Calculated properties

At the DFT (PBEsol) level, a Si atom occupying a P lattice site (Si(P)) in Zn2CaP2 (C2/m) (8.33% Si doping, +1.5% biaxial strain in the (11-20) plane) shows a lattice parameter a of 7.009 angstrom, a lattice constant b of 3.960 angstrom, a cell length c of 6.833 angstrom, an average bond length at the dopant site (4 nearest neighbors) of 2.433 angstrom and a ΔV_atom/V_atom of 0.022 %.
At the PBE+D3(BJ) level, a Sc atom occupying a Mo lattice site (Sc(Mo)) in WMoS4 (P-6m2) (25% Sc doping, -0.5% biaxial strain in the (0001) plane) shows a lattice parameter a of 3.136 angstrom, a cell length c of 12.06 angstrom, an average bond length at the dopant site (6 nearest neighbors) of 2.455 angstrom and a ΔV_atom/V_atom of -0.649 %.
At the DFT (PBE) level, HfSn2 (P6222) shows a lattice parameter a of 5.533 angstrom, a cell length c of 7.698 angstrom, a density of 10.15 g/cm^3, an avg. NN distance rNN of 3.020 angstrom and a shortest nearest-neighbor distance of 3.020 angstrom. When it is measured, a = 5.482, c = 7.611 Å (powder).
According to DFT (PBEsol), a Br atom occupying a Se lattice site (Br(Se)) (next to 2 Sn and 1 Ti) in Sn3TiS6Se2 (Cm) (site fraction 1/4) has a lattice parameter a of 12.46 angstrom, a lattice constant b of 7.518 angstrom, a cell length c of 7.219 angstrom, an average bond length at the dopant site (3 nearest neighbors) of 2.840 angstrom and a ΔV_atom/V_atom of 0.776 %.
According to DFT (PBEsol), Ni2Co2GeSi3 (Amm2) has a lattice parameter a of 3.297 angstrom, a lattice constant b of 5.878 angstrom, a cell length c of 9.469 angstrom, a density of 7.097 g/cm^3, an avg. NN distance rNN of 2.338 angstrom and an average distance between Ni and its 6 nearest neighbours of 2.370 angstrom.
According to DFT (PBEsol), an atomically thin sheet of WTe2 has a lattice parameter a of 3.488 angstrom and a distance between the outermost atomic planes of 3.622 angstrom.
According to DFT (PBEsol), GaCoNa2O4 (C2/m) has a lattice parameter a of 10.61 angstrom, a lattice constant b of 2.939 angstrom and a cell length c of 5.080 angstrom.
According to DFT (PBE), a Pb atom occupying a Bi lattice site (Pb(Bi)) in BiCo2Zr2Sb (R3m) (site fraction 1/4) has a lattice parameter a of 4.348 angstrom, a cell length c of 21.44 angstrom, an average bond length at the dopant site (4 nearest neighbors) of 2.710 angstrom and a ΔV_atom/V_atom of 0.098 %.
According to r2SCAN meta-GGA, IrCo3Si4 (R3) has a lattice parameter a of 6.339 angstrom and a cell length c of 7.794 angstrom.
At the DFT (PBE) level, Be2CaCS (P3m1) shows a lattice parameter a of 3.432 angstrom, a cell length c of 6.351 angstrom, a density of 2.619 g/cm^3, an avg. NN distance rNN of 2.032 angstrom and a shortest nearest-neighbor distance of 1.728 angstrom.
According to DFT (PBE), rock-salt TaC (Fm-3m) has a lattice parameter a of 4.476 angstrom, a density of 14.29 g/cm^3, an avg. NN distance rNN of 2.238 angstrom and an average distance between Ta and its 6 nearest neighbours of 2.238 angstrom. In the lab, it shows a = 4.46 Å (fcc) and a density of 14.5 g/cm³ (cubic, 293 K).
At the DFT (PBE) level, YNiSb (F-43m) shows a lattice parameter a of 6.363 angstrom, a density of 6.944 g/cm^3, an avg. NN distance rNN of 2.755 angstrom and an average distance between Ni and its 8 nearest neighbours of 2.755 angstrom. In experiments on YNiSb (F-43m), a = 6.312 Å (diffraction).
At the r2SCAN meta-GGA level, an As atom occupying a Si lattice site (As(Si)) in PtTiSi (Pnma) (dopant: As, 25%) shows a lattice parameter a of 6.387 angstrom, a lattice constant b of 3.818 angstrom, a cell length c of 7.399 angstrom, an average bond length at the dopant site (9 nearest neighbors) of 2.639 angstrom and a ΔV_atom/V_atom of 1.787 %.
At the DFT (PBEsol) level, Ba3ZrTi2O9 (Cmm2) shows a lattice parameter a of 5.697 angstrom, a lattice constant b of 17.10 angstrom and a cell length c of 4.159 angstrom.
According to PBE+D3(BJ), Mo2SSe3 (P-6m2) has a lattice parameter a of 3.243 angstrom and a cell length c of 25.12 angstrom.
According to DFT (PBE), a P atom occupying a Te lattice site (P(Te)) (site 3 of 3) in ZnCdSeTe (P3m1) (site fraction 1/9) has a lattice parameter a of 4.310 angstrom, a cell length c of 21.63 angstrom, an average bond length at the dopant site (4 nearest neighbors) of 2.391 angstrom and a ΔV_atom/V_atom of -2.324 %.